First-principles data

DFT (LDA) predicts that TiMoAl6 (P4/mmm, #123) (+1% uniaxial strain along [001]) has a volume per atom of 14.6 Å³ per atom.
DFT (LDA) predicts that ReIrCu2N6 (R-3) (at 8 GPa) has a volume per atom of 9.6 Å³ per atom.
DFT-PBEsol predicts that MnFe (P4/mmm) (-3% biaxial strain in the (100) plane) (remark: doubtful) has a volume per atom of 9.7 Å³ per atom.
MACE-MPA-0+D3(BJ) (machine-learned potential) gives TiSnS4 (P3m1, #156) (-2% biaxial strain in the (0001) plane) a volume per atom of 20.0 Å³ per atom.
Experimentally, ZnS (P63mc) has a volume of 19.81 Å³/atom (4-layer polytype, diffraction). DFT-r2SCAN gives 4H-zinc sulfide (P6_3mc, #186) a volume per atom of 19.6 Å³ per atom.
PBE+D3(BJ) predicts that ordered TaW0.5Mo0.5S4 (Pmm2, #25) has a volume per atom of 18.1 Å³ per atom.
DFT-PBE predicts that Mn2PbSn2 (Cmce, #64) has a volume per atom of 21.2 Å³ per atom.
Measurements on TiFeH2 (P2/m) find a volume of 7.78 Å³/atom (diffraction). DFT-PBE gives TiFeH2 (Cmmm) (started as Cmmm) a volume per atom of 7.5 Å³ per atom.
DFT-PBEsol gives Zn2HfSnO6 (R3, #146) (-1.2% biaxial strain in the (11-20) plane) a volume per atom of 11.2 Å³ per atom.
DFT-PBE predicts that Hf2TaTiO8 (P-4m2, #115) has a volume per atom of 10.8 Å³ per atom.
DFT-PBEsol gives ordered Zn0.5Hg0.5S (P-4m2, #115) (-0.75% uniaxial strain along [100]) a volume per atom of 22.0 Å³ per atom.
DFT-PBE predicts that In2GaAlSb4 (R3m) has a volume per atom of 33.3 Å³ per atom.
PBE+D3(BJ) gives InGaSe2Te (R3m) (at 2 GPa) a volume per atom of 23.5 Å³ per atom.
r²SCAN+rVV10 predicts that SnReSe2Te2 (Pm, #6) (at 3 GPa) has a volume per atom of 24.1 Å³ per atom.
rev-vdW-DF2 gives CrTaTe4 (P2/m, #10) (no spin) a volume per atom of 25.6 Å³ per atom.
MACE-MPA-0 (machine-learned potential) predicts that GaAl2N3 (Cm, #8) (+1% biaxial strain in the (001) plane) has a volume per atom of 11.2 Å³ per atom.
DFT-PBE predicts that GeWO5 (Pmma, #51) has a volume per atom of 11.1 Å³ per atom.
Experimentally, LiBiO2 (Ibam) has a volume of 14.51 Å³/atom (diffraction). MACE-MPA-0 (machine-learned potential) predicts that LiBiO2 (R-3m) has a volume per atom of 14.0 Å³ per atom.
In the lab, Li2CdPb (F-43m) shows a volume of 19.97 Å³/atom (diffraction). revPBE gives Li2CdPb (F-43m, #216) a volume per atom of 22.3 Å³ per atom.
DFT-PBEsol predicts that PbSi4C5 (I-4m2) has a volume per atom of 11.6 Å³ per atom.
GFN1-xTB (tight binding) gives Ge9SnSi2 (Cm, #8) (+1.5% uniaxial strain along [010]) a volume per atom of 24.6 Å³ per atom.
As measured, Ni3Pb2S2 (R-3m) has a volume of 17.51 Å³/atom (diffraction). AM05 predicts that shandite Ni3Pb2S2 has a volume per atom of 17.4 Å³ per atom.
EAM (force field) gives AgCuAl2 (P4mm, #99) (-1.5% uniaxial strain along [100]) a volume per atom of 15.6 Å³ per atom.
In experiments on CdO (Fm-3m), the volume is 12.94 Å³/atom (diffraction). PET-OMat-S (machine-learned potential) predicts that CdO (Fm-3m) has a volume per atom of 13.7 Å³ per atom.
r²SCAN+D3(BJ) gives GaAlPSb (Pmm2) a volume per atom of 24.2 Å³ per atom.
DFT (LDA) gives ordered Ba0.5Ca0.5SnO3 (Fm-3m, #225) a volume per atom of 13.3 Å³ per atom.
As measured, unstrained SrF2 (Fm-3m) has a volume of 16.26 Å³/atom (diffraction). DFT-PBE gives strontiofluorite (strontium fluoride) (+1.5% biaxial strain in the (001) plane) a volume per atom of 17.0 Å³ per atom.
In the lab, unstrained AlSb (F-43m) shows a volume of 28.86 Å³/atom (diffraction). DFT-PBE predicts that AlSb (F-43m) (+1% biaxial strain in the (111) plane) has a volume per atom of 30.6 Å³ per atom.
MACE-MPA-0 (machine-learned potential) predicts that NiAs-type nickel bismuthide (+0.8% biaxial strain in the (11-20) plane) has a volume per atom of 20.1 Å³ per atom.
When InP (F-43m) is measured, the volume is 25.03 Å³/atom (diffraction). Vashishta (force field) gives ZB indium phosphide a volume per atom of 25.3 Å³ per atom.
DFT-PBEsol gives Be3B2O6 (P4_2/mnm, #136) (-2% uniaxial strain along [100]) a volume per atom of 6.9 Å³ per atom.
Experiment gives unstrained TiO2 (P42/mnm) a volume of 10.40 Å³/atom (diffraction). DFT (LDA) predicts that rutile (titanium dioxide) (+1% uniaxial strain along [001]) has a volume per atom of 10.1 Å³ per atom.